First-principles data

Formula	Space group	System	experiment	Method	Average volume per atom [Å^3/atom]
PdNiBi	P-62m	-	-	MACE-MPA-0 (machine-learned potential)	18.2
TaNbW2C2	P3m1	-	-	MACE-MPA-0 (machine-learned potential)	13.1
In2Ga3As4Sb	R3m	biaxially strained by -1% in the (0001) plane	-	GFN1-xTB (tight binding)	25.6
zinc-blende CdTe	F-43m	+1% biaxial strain in the (111) plane	unstrained CdTe (F-43m): volume 34.01 Å³/atom (diffraction)	vdW-DF2	39.9
MgZn4SeTe4	R3m	-	-	PBEsol	27.8
Pt5In	C2/m	-	-	r²SCAN-L	16.3
Ni5Ag	P4/mmm	-	-	PBEsol	11.5
Sc2ZrIn	P4/mmm	-	-	HSE06	23.2
Be2CdPbSe4	I-4	-	-	HSE06	23.8
WAlO4	Cmmm	-	WAlO4 (C2/m): volume 9.78 Å³/atom (diffraction)	PET-OMAD-S (machine-learned potential)	9.9
CsICl6	R-3m	-	-	r2SCAN	32.9
Ga2AlAs2Sb5	R3m	-	-	LDA	28.8